First-principles data

crystal; symmetry; functional; remark; result; experimental value
rutile-type ZrO2; #136; r²SCAN; -; cell volume per atom 12.9 Å³ per atom; ZrO2 (P21/c): volume 11.70 Å³/atom (diffraction)
TaVB4; #191; RPA@r2SCAN; -; formation energy from the elements -0.69 eV/atom; -
Zr2Co2Au; #71; HSE06; doubtful: it relaxed to a cell whose proportions differ from the given one's by over 8%; formation energy from the elements -0.30 eV/atom; -
Mg2AgGaTe4; #121; HSE06; -; computed energy gap 2.14 eV; -